## ilmenite-type LiNbO3 in R-3, (10-11) surface, 4.3 Å film
vdW-DF2 results
theoretical minimum vertical band gap: 3.210 eV
experiment: bulk LiNbO3 (R3c): smallest direct gap = 4.12 eV (optical absorption)